Computed values

1. TaW2Si6 (space group C2/m), Sc substituting for Ta, 1 in 5: PET-OMat-S (machine-learned potential) substitution energy E_sub 0.75 eV
2. As1 Rh2 (space group Fm-3m, no. 225), Sb(As), x_Sb = 25%: LAK DOS within ~0.4 eV of E_F 0.384 states/eV per atom
3. ordered Ta0.8Nb0.2C (100) surface (space group C2/m, no. 12), 18.3 Å thick film: r2SCAN computed VBM–CBM gap 0.00 eV
4. ordered K0.5Na0.5BrF4 (space group I422, no. 97), V(Br)^{0}, supercell size: 24 atoms, reference: pure elements: PBE formation energy 3.40 eV
5. ordered Hg0.4Mg0.6S0.8Se0.2 (11-20) surface (space group R3m, no. 160), 4.1 Å thick film: PET-OMat-S (machine-learned potential) specific surface energy 0.28 J/m2
6. As2 Ba1 Cu2 (space group I4/mmm, no. 139), Pd(Cu), 1-in-10 replacement: PBE (remark: doubtful: it includes the strain energy of another functional's geometry) substitution energy E_sub -0.61 eV
7. Ca1 N2 (100) surface (space group I4/mmm, no. 139), 10.6 Å thick film: PBE+D4 (remark: doubtful: it includes the strain energy of another functional's geometry) specific surface energy 0.75 J/m2
8. Ge1 Si10 Sn1 (space group Pm, no. 6): PET-MAD-S 1.6 (machine-learned potential) modulus of rigidity (Hill average) 49.71 GPa, Hill Young's modulus E_H 123.7 GPa, highest zone-center phonon frequency of the computed cell 498.9 1/cm, GeSi5–SnSi5 mixing energy (P21/m endmembers as reference) 4.963 meV/atom, VRH Poisson's ratio 0.244, H_V (empirical estimate) 7.506 GPa
9. Ag3Zn (space group Pm-3m), neutral Ag vacancy, 32-atom cell, Ag-rich: PBEsol formation energy 0.81 eV
10. TaW2Mo (space group C2/c), (001) surface, 4.5 Å film: PET-OMat-S (machine-learned potential) specific surface energy 2.82 J/m2
11. ordered Mg0.75Zn0.25O (space group Pmm2, no. 25), F(O) (site 4 of 4), 1-in-16 replacement: SCAN computed width of the largest electronic gap close to E_F 2.295 eV, computed occupied-unoccupied gap 0.000 eV
12. InGaS3 (space group C2/m), (001) surface, 14.0 Å film: r2SCAN+rVV10 (remark: doubtful: the gap is so narrow that the bands may be crossed or inverted) computed minimum direct band gap 0.149 eV; vs experiment: bulk InGaS3 (P61): band gap = 2.73 eV (imaging spectroscopic ellipsometry)
13. C1 Hf1 Ti1 (100) surface (space group Cmmm, no. 65), 14.1 Å thick film: PBE work function φ 3.43 eV
14. Ti1 W1 (100) surface (space group Cmmm, no. 65), 6.3 Å thick film: SevenNet-l3i5 (machine-learned potential) specific surface energy 2.89 J/m2
15. Be3 O4 Zn1 (010) surface (space group Amm2, no. 38), 6.8 Å thick film: PBE+D3 CBM depth below vacuum 3.81 eV
16. Ag2 Ga1 Li1 (110) surface (space group Fm-3m, no. 225), 8.8 Å thick film: PBEsol (remark: doubtful) DOS within ~0.2 eV of E_F 0.253 states/eV per atom
17. YAl3O6 (space group Cm): PBE unit-cell parameter a 12.45 Å, lattice parameter b 3.139 Å, lattice parameter c 5.920 Å, density 3.895 g/cc, average nearest-neighbor distance ⟨d_NN⟩ 1.843 Å, mean interatomic distance between yttrium and its 6 nearest neighbouring atoms 2.228 Å
18. Co2 Pt1 Si6 (space group Immm, no. 71): PBE unit-cell parameter a 3.850 Å, lattice parameter b 5.649 Å, lattice parameter c 11.54 Å, density 6.373 g/cc, average nearest-neighbor distance ⟨d_NN⟩ 2.346 Å, shortest interatomic distance 2.320 Å
19. Bi1 Sb1 Se2 Te1 (space group P2/m, no. 10), two-dimensional crystal, 2-layer-thick film: PBE+D3(BJ) ionization energy 5.27 eV
20. ordered Cs0.5Rb0.5Cl (10-10) surface (space group P-3m1, no. 164), 12.0 Å thick film: PBEsol specific surface energy 0.16 J/m2
21. ordered Ge0.1Si0.9 (space group Cm, no. 8), Ge(Si)^{0} (site 2 of 9), supercell of 30 atoms: AM05 computed width of the largest electronic gap close to E_F 0.447 eV, computed occupied-unoccupied gap 0.447 eV
22. ordered GaTe0.5Se0.25S0.25, two-dimensional crystal: PBEsol (remark: doubtful) ionization energy 5.60 eV
23. MgZnCl4 (space group C2/m): MACE-MPA-0+D3(BJ) (machine-learned potential) modulus of rigidity (Hill average) 16.41 GPa, Hill Young's modulus E_H 41.75 GPa
24. ordered GaTe0.5Se0.5 (space group R3m, no. 160): PET-MAD-S 1.6+D3(BJ) (machine-learned potential) volume per atom 27.3 Å^3/atom
25. Nb2 W5 (space group C2/m, no. 12): r2SCAN DOS within ~0.2 eV of E_F 0.400 states/eV per atom
26. Ge1 Pb1 S1 Se1 (100) surface (space group Pmn2_1, no. 31), 8.0 Å thick film: PBEsol CBM depth below vacuum 3.81 eV
27. Hf1 S1 Se1, two-dimensional crystal: PBEsol unit-cell parameter a 3.655 Å, thickness between the outermost atoms 3.019 Å
28. Mo2CrN3 (space group P-6m2): r2SCAN DOS within ~0.4 eV of E_F 0.653 states/eV per atom
29. ordered Sc0.75Al0.25N (010) surface (space group C2/m, no. 12), 6.2 Å thick film: PBEsol (remark: doubtful: the cells may differ in a second way, such as a distortion that only some of them made, so their differences needn't come from the stated change) CBM depth below vacuum 2.57 eV
30. O1 Zn1 (10-10) surface, 14.2 Å thick film: PBE CBM depth below vacuum 5.00 eV; vs experiment: electron affinity = 4.6 eV ((10-10) face)
31. Ga5P2As3 (space group Imm2), (100) surface, 7.9 Å film: HSE06@PBE computed VBM–CBM gap 1.75 eV; vs experiment: bulk GaAs0.6P0.4 (alloy, F-43m): band gap = 1.91 eV (300 K)
32. ordered PdGe0.5Si0.5 (100) surface (space group Pmn2_1, no. 31), 7.0 Å thick film: PBEsol work function φ 4.63 eV